Formula; Space group; experiment; Theory; Atomic volume [A^3/atom]
Na2Sr3O4; R-3m; -; r²SCAN+rVV10; 15.8
ClHSr; P4/nmm, tetragonal; volume = 19.55 Å³/atom (diffraction); optB86b-vdW; 19.2
Br3CdNa; R3c, rhombohedral; -; r²SCAN+rVV10; 28.1
Al2Cl2Te4Zr; P-3m1, trigonal; -; r²SCAN+D4; 31.8
Zr3Te; I-4; -; DFT (PBEsol); 22.2
ClLi3N6; C2/m, monoclinic; -; r²SCAN+rVV10; 11.8
PbBi2S4; R-3m; PbBi2S4 (Pnma): volume = 25.19 Å³/atom (diffraction); r²SCAN+rVV10; 26.1
AlCuISb; Pmm2, orthorhombic; -; HSE06 hybrid DFT; 29.8
B2O3; P32, trigonal; B2O3 (P3121): volume = 9.05 Å³/atom (diffraction); DFT (PBEsol); 7.4
HfO35Ta15; Amm2, orthorhombic; -; DFT (PBEsol); 12.8
Ag3Ir(CN)6; Cm; -; r2SCAN meta-GGA; 21.1
BrHSr; P4/nmm, tetragonal; volume = 21.99 Å³/atom (diffraction); r²SCAN+rVV10; 21.3